Computed values

1. CuAg (P3m1, no. 156): GGA-PBEsol lattice constant a 2.742 Å, lattice constant c 8.727 Å, density 10.02 g/cm³, mean distance to the nearest neighbour 2.591 Å [observed: CuAg (amorphous): density 9.75 g/cm³ (metallic glass)]
2. CuZn2GaS4 (I-42m): GGA-PBEsol lattice constant a 5.336 Å, lattice constant c 10.62 Å, density 4.308 g/cm³, mean distance to the nearest neighbour 2.294 Å [observed: a = 5.363, c = 10.587 Å (299 K, diffraction)]
3. TiZrHf2O8 (C222, no. 21), biaxial ε∥ = +1.5%, (001) plane: GGA-PBEsol lattice constant a 5.640 Å, lattice constant b 10.50 Å, lattice constant c 5.463 Å, density 6.405 g/cm³, mean distance to the nearest neighbour 2.006 Å, shortest distance from Ti to its first shell of neighbours 1.954 Å
4. MoW3O12 (P4mm, no. 99), P = 16 GPa: GGA-PBEsol lattice constant a 7.336 Å, lattice constant c 3.817 Å, density 6.786 g/cm³, mean distance to the nearest neighbour 1.791 Å, longest distance from Mo to its first shell of neighbours 1.852 Å, change in volume -7.641 %
5. Bi3Mg2Ba3 (P-4m2, no. 115): GGA-PBE lattice constant a 4.961 Å, lattice constant c 13.04 Å, density 5.627 g/cm³, mean distance to the nearest neighbour 3.487 Å, shortest distance from Ba to its first shell of neighbours 3.340 Å, longest distance from Ba to its first shell of neighbours 3.798 Å
6. SrBaO2 (R-3m, no. 166), R-3m site ordering: DFT-LDA lattice constant a 3.726 Å, lattice constant c 18.37 Å, density 5.793 g/cm³, mean distance to the nearest neighbour 2.611 Å
7. Mn2Na2F7 (Imm2, no. 44): PBE+U lattice constant a 7.416 Å, lattice constant b 10.66 Å, lattice constant c 7.767 Å
8. Mn2Li4O5 (Fddd, no. 70): PBE+U lattice constant a 5.649 Å, lattice constant b 8.907 Å, lattice constant c 17.58 Å
9. NaZnF3 (sodium zinc fluoride) (Pnma, no. 62), biaxial ε∥ = +3%, (001) plane: r²SCAN lattice constant a 5.761 Å, lattice constant b 7.937 Å, lattice constant c 5.192 Å, density 4.067 g/cm³, mean distance to the nearest neighbour 2.081 Å, shortest distance from Na to its first shell of neighbours 2.263 Å [observed: NaZnF3 (Pnma): a = 5.579, b = 7.765, c = 5.409 Å (293 K, diffraction, on the paper's own axes)]
10. Cu3Se2 (Cmm2, no. 35), biaxial ε∥ = -2.4%, (001) plane: r²SCAN lattice constant a 8.744 Å, lattice constant b 8.745 Å, lattice constant c 4.460 Å, density 6.790 g/cm³, mean distance to the nearest neighbour 2.438 Å, shortest distance from Cu to its first shell of neighbours 2.425 Å [observed: unstrained Cu3Se2 (umangite, P-421m): density 6.604 g/cm³ (X-ray density)]
11. TiN (titanium nitride): GGA-PBE lattice constant a 4.251 Å, density 5.349 g/cm³, mean distance to the nearest neighbour 2.126 Å, shortest distance from N to its first shell of neighbours 2.126 Å, longest distance from N to its first shell of neighbours 2.126 Å [observed: a = 4.25 Å (rock-salt, annealed at 1700 C), density 5.43 g/cm³ (face-centred cubic)]
12. TiTaAl2 (P3m1): GGA-PBE lattice constant a 2.940 Å, lattice constant c 27.50 Å, density 6.842 g/cm³, mean distance to the nearest neighbour 2.834 Å
13. K2TaNbO6 (Amm2): GGA-PBEsol lattice constant a 3.973 Å, lattice constant b 7.947 Å, lattice constant c 8.028 Å, density 5.870 g/cm³, mean distance to the nearest neighbour 2.110 Å, shortest distance from Nb to another atom 1.899 Å
14. AlInPAs (R3m, no. 160), biaxial ε∥ = +2%, (10-10) plane: GGA-PBEsol lattice constant a 4.052 Å, lattice constant c 20.50 Å, density 4.164 g/cm³, mean distance to the nearest neighbour 2.488 Å, shortest distance from As to its first shell of neighbours 2.478 Å, longest distance from As to its first shell of neighbours 2.588 Å
15. SnSi4C5 (P3m1, no. 156), biaxial ε∥ = +1.5%, (11-20) plane: GGA-PBE lattice constant a 3.225 Å, lattice constant c 13.34 Å, density 4.064 g/cm³, mean distance to the nearest neighbour 1.929 Å, shortest distance from Sn to its first shell of neighbours 2.082 Å, longest distance from Sn to its first shell of neighbours 2.251 Å
16. Al2AuInP4 (Pmm2, no. 25), -0.8% uniaxial deformation along [010]: GGA-PBEsol lattice constant a 3.894 Å, lattice constant b 7.551 Å, lattice constant c 5.863 Å, density 4.717 g/cm³, mean distance to the nearest neighbour 2.382 Å, shortest distance from P to its first shell of neighbours 2.350 Å
17. monoclinic cesium dihydrogen phosphate (P2_1/m, no. 11): GGA-PBEsol lattice constant a 4.874 Å, lattice constant b 6.259 Å, lattice constant c 7.815 Å, density 3.317 g/cm³, mean distance to the nearest neighbour 1.470 Å, β of the conventional cell 105.1 ° [observed: a = 7.899, b = 6.325, c = 4.89 Å (200 K, experimental value quoted from Frazer et al., on the paper's own axes), density 3.2 g/cm³ (monoclinic)]
18. GePbCSn (Pmm2, no. 25): GGA-PBE lattice constant a 3.650 Å, lattice constant b 4.271 Å, lattice constant c 6.209 Å, density 7.043 g/cm³, mean distance to the nearest neighbour 2.384 Å
19. AlB3N4 (Pmm2, no. 25), P = 0.5 GPa: PBE+D3(BJ) lattice constant a 2.637 Å, lattice constant b 6.542 Å, lattice constant c 4.702 Å, density 2.363 g/cm³, mean distance to the nearest neighbour 1.499 Å, shortest distance from B to its first shell of neighbours 1.366 Å
20. SnSrLi2S4 (I-42m, no. 121), P = 3 GPa: GGA-PBEsol lattice constant a 6.552 Å, lattice constant c 7.561 Å, density 3.565 g/cm³, mean distance to the nearest neighbour 2.464 Å, shortest distance from Li to its first shell of neighbours 2.404 Å, longest distance from Li to its first shell of neighbours 2.404 Å [observed: SnSrLi2S4 (tetragonal, I-42m) at ambient pressure: a = 6.659, c = 7.918 Å, density 3.296 g/cm³ (calculated from X-ray cell)]
21. Nb2SSe2Te (P3m1, no. 156), P3m1 ordered phase, 31% dissimilar pairs: r²SCAN+D3(BJ) lattice constant a 3.481 Å, lattice constant c 12.92 Å, density 6.168 g/cm³, mean distance to the nearest neighbour 2.587 Å
22. Ni2GeSi (Pmc21), -1.5% biaxial strain in the (001) plane: GGA-PBEsol lattice constant a 3.372 Å, lattice constant b 5.540 Å, lattice constant c 5.271 Å, density 7.356 g/cm³, mean distance to the nearest neighbour 2.288 Å, shortest distance from Ni to its first shell of neighbours 2.264 Å
23. Cd3PbSe2Te2 (Pm, no. 6), biaxial ε∥ = -0.8%, (010) plane: GGA-PBE lattice constant a 7.767 Å, lattice constant b 4.637 Å, lattice constant c 15.66 Å, density 5.679 g/cm³, mean distance to the nearest neighbour 2.765 Å, shortest distance from Te to its first shell of neighbours 2.804 Å
24. AlTlMg2Cl8 (Cmmm, no. 65), P = 1.5 GPa: GGA-PBEsol lattice constant a 8.087 Å, lattice constant b 8.646 Å, lattice constant c 7.986 Å, density 3.352 g/cm³, mean distance to the nearest neighbour 2.420 Å, shortest distance from Cl to its first shell of neighbours 2.280 Å